Pm2AsS [I4_1/amd] / r2SCAN+rVV10 / formation energy -2.13 eV/atom
MnPt(CN)3 [C2/m] / r2SCAN meta-GGA / formation energy 0.07 eV/atom
LiCoCrF6 (lithium cobalt chromium fluoride) [P4_2nm] / r2SCAN+U / formation energy -2.87 eV/atom
Rb4BaU3O12 (rubidium barium uranium oxide) [R-3m] / r2SCAN+rVV10 / formation energy -3.03 eV/atom
BiCuI4 [Imma] / r2SCAN+rVV10 / formation energy -0.35 eV/atom
LiTiVO4 [Pmc21] / r2SCAN meta-GGA / formation energy -2.88 eV/atom
Rh6IrB3 (rhodium iridium boride) [Cmc2_1] / r2SCAN meta-GGA / formation energy -0.24 eV/atom
(C2H8N)2(Br2)Br2 [P-1] / r2SCAN+D4 / formation energy -0.29 eV/atom
Hg4O2BrF [C2] / r2SCAN+rVV10 / formation energy -0.66 eV/atom
CsCr2F6 (cesium chromium fluoride) [C2] / PBE+U / formation energy -3.02 eV/atom
V5SiSb2 [I4/mcm] / r2SCAN meta-GGA / formation energy -0.31 eV/atom
Li6LuSb3 (lithium lutetium antimonide) [R-3m] / r2SCAN+rVV10 / formation energy -0.83 eV/atom
TlPb3O4 [P4mm] / r2SCAN meta-GGA / formation energy -1.04 eV/atom
HfZrO4 (hafnium zirconate) [Pm] / r2SCAN meta-GGA / formation energy -3.73 eV/atom
Fe-Co compound Fe3Co2 [R-3m] / r2SCAN meta-GGA / formation energy -0.16 eV/atom
AgHgSbSeS2 [Cmc2_1] / r2SCAN+rVV10 / formation energy -0.19 eV/atom
VO (vanadium(II) oxide) [P6_3/mmc] / HSE06+D3 / formation energy -2.43 eV/atom; vs expt.: VO (Fm-3m): formation enthalpy -431.7 kJ/mol (298 K, Kubaschewski thermochemical tables)
Rb2CoO3 (rubidium cobalt oxide) [Cmcm] / DFT (PBE) / formation energy -1.25 eV/atom
InAs (indium monoarsenide) / r2SCAN+rVV10 / formation energy -0.36 eV/atom; vs expt.: formation enthalpy -57.7 kJ/mol (zincblende, 300 K)
Li8GdAg [P4mm] / r2SCAN meta-GGA / formation energy -0.04 eV/atom
Cs2PdI5 (cesium palladium iodide) [P4/mmm] / r2SCAN+rVV10 / formation energy -1.02 eV/atom
Mn4CoGe4 (manganese cobalt germanide) [Pmm2] / r2SCAN meta-GGA / formation energy -0.11 eV/atom
Zr5Pb3 [P63/mcm] / r2SCAN meta-GGA / formation energy -0.38 eV/atom; vs expt.: formation enthalpy -404.8 kJ/mol (high-temperature direct synthesis calorimetry)
Be7B2Se10 [C2] / r2SCAN meta-GGA / formation energy -0.70 eV/atom
Ba2LuBiO6 (barium lutetium bismuth oxide) [R-3] / HSE06 hybrid DFT / formation energy -2.46 eV/atom
Cs2AgBiBr6 [Fm-3m] / HSEsol / formation energy -1.24 eV/atom
Tl2AgVSe4 (thallium silver vanadium selenide) [Fddd] / r2SCAN+rVV10 / formation energy -0.56 eV/atom
CsCuH2 (cesium copper hydride) [Fd-3m] / r2SCAN meta-GGA / formation energy -0.12 eV/atom
Ti-Ru-Be compound TiRuBe2 [Fm-3m] / r2SCAN meta-GGA / formation energy -0.32 eV/atom
Lu2BiOF7 [P1] / HSE06 hybrid DFT / formation energy -3.51 eV/atom
TiNbO4 [Cmmm] / r2SCAN meta-GGA / formation energy -3.04 eV/atom
Au2V2F15 (gold vanadium fluoride) [C2/m] / r2SCAN+U / formation energy -2.13 eV/atom